Simulation summary

| crystal | symmetry | case | method | remark | result | experimental value |
|---|---|---|---|---|---|---|
| GeBi2S2Te2 | R3m | - | optB88-vdW | - | elastic stiffness constant C$_{44}$ 23.16 GPa; ν (Hill average) 0.245 | - |
| orthorhombic Pt$_{2}$W | Immm, #71 | - | HSE12 | - | calculated energy band gap 0.0 eV | - |
| B2 BaTe | - | (001) plane strained biaxially by -0.5% | DFT (r2SCAN) | - | strain energy E$_{s}$ 0.667 meV atom⁻¹; average in-plane stress (σ$_{xx}$ + σ$_{yy}$)/2 (tensile > 0) -0.475 GPa | - |
| Cu3S2 | R32 | - | rSCAN | doubtful: it includes the strain energy of another functional's geometry | ΔE$_{f}$ -0.2 eV atom⁻¹ | - |
| L10 FeNi | - | [001], [100] shear strain component = +1.2% | MS1 | - | net magnetic moment μ 1.7 μB/atom | unstrained Fe0.5Ni0.5 (alloy, Fm-3m): saturation moment per atom = 1.65 μB (magnetisation) |
| RbSrIrH6 | F-43m | - | DFT (LDA) | - | ν (Hill average) 0.312; longitudinal wave velocity of the polycrystalline aggregate 3.490 km s⁻¹; polycrystalline transverse sound velocity 1.823 km s⁻¹; Debye temperature Θ$_{D}$ from the average sound velocity 258.2 K | - |
| 27R-SiC | - | -1.5% [1$\bar{1}$00] uniaxial strain | hybrid DFT (HSE06) | - | softest optical mode frequency at q = 0 (negative if unstable) 102.0 1/cm | - |
| tetragonal ordered Cd$_{0.6}$Mg$_{0.4}$Se$_{0.2}$Te$_{0.8}$ | I$\bar{4}$m2, #119 | - | DFT (r2SCAN) | - | volume per atom 33 Å³ per atom | - |
| tetragonal Cu$_{4}$Ni | I4/m, #87 | (001) plane strained biaxially by -2.4% | DFT (r2SCAN) | - | softest optical mode frequency at q = 0 (negative if unstable) 176.0 1/cm | - |
| trigonal GaSnTlF$_{6}$ | P3, #143 | - | DFT (LDA) | - | m$_{h}$* (harmonic average over directions) 1.937 m_0 | - |
| triclinic CdZnMgO$_{3}$ | P1, #1 | - | DD-r2SCANH | - | calculated E$_{g}$^dir 3.085 eV | - |
| trigonal ordered Zn$_{0.5}$Hg$_{0.5}$Se | P3m1, #156 | - | hybrid DFT (HSE06) | - | calculated energy band gap 0.6 eV | - |
| orthorhombic PtGe | - | (100) plane strained biaxially by -1.5% | DFT (r2SCAN) | - | longest center-to-vertex distance in the Ge coordination polyhedron 2.681 Å; (100) out-of-plane strain 1.734 % | - |
| IrAlO4 | Cmmm | - | hybrid DFT (HSE06) | - | mean density of states in a window of roughly ±0.2 eV centred on E$_{F}$ 0.277 states/eV per atom | - |
| tetragonal Mo$_{7}$NbTa$_{4}$ | I4/mmm, #139 | - | SevenNet-0 (machine-learned potential) | - | G$_{H}$ 36.66 GPa; Hill-averaged Young's modulus 104.4 GPa; highest zone-center phonon frequency of the computed cell 191.5 1/cm; mixing energy relative to TaMo$_{2}$ and TaNb$_{2}$ in the P4/mmm structure -76.28 meV atom⁻¹; ν (Hill average) 0.424; longitudinal wave velocity of the polycrystalline aggregate 4.749 km s⁻¹ | - |
| TiCrNiAl | F-43m | - | HSE03 | - | net magnetic moment μ 1.2 μB/atom | - |